HSE06 hybrid DFT predicts that In3GaSe3 in #58 has a theoretical smallest valence-to-conduction band separation at the same k-point of 0.76 eV and a theoretical fundamental gap including spin–orbit effects of 0.75 eV.
HSE06 hybrid DFT predicts that Bi2Ga4O9 in #55 has a theoretical smallest valence-to-conduction band separation at the same k-point of 4.29 eV and a theoretical fundamental gap including spin–orbit effects of 4.08 eV. In experiments on Bi2Ga4O9 (Pbam), the band gap is 2.75 eV (powder).
HSE06 hybrid DFT predicts that FeAl2VO6 in #146 has a theoretical smallest valence-to-conduction band separation at the same k-point of 2.56 eV, a ρ of 4.60 g/cm3 and an energy relative to competing phases of 30 meV per atom.
HSE06 hybrid DFT predicts that Ba2Bi2O5 in P21/c has a theoretical smallest valence-to-conduction band separation at the same k-point of 3.00 eV.
HSE06 hybrid DFT predicts that Mg3Ge2O5(OH)4 in P31m has a theoretical smallest valence-to-conduction band separation at the same k-point of 4.82 eV and a theoretical fundamental gap including spin–orbit effects of 4.81 eV.
HSE06 hybrid DFT predicts that wurtzite zinc polonide has a theoretical smallest valence-to-conduction band separation at the same k-point of 0.54 eV and a theoretical fundamental gap including spin–orbit effects of 0.00 eV.
r2SCANh predicts that lead-tin yellow type I in #135 has a theoretical smallest valence-to-conduction band separation at the same k-point of 3.44 eV, a ρ of 8.11 g/cm3 and an energy relative to competing phases of -23 meV per atom.
HSE06 hybrid DFT gives CuInHfS4 in #91 a theoretical smallest valence-to-conduction band separation at the same k-point of 1.51 eV.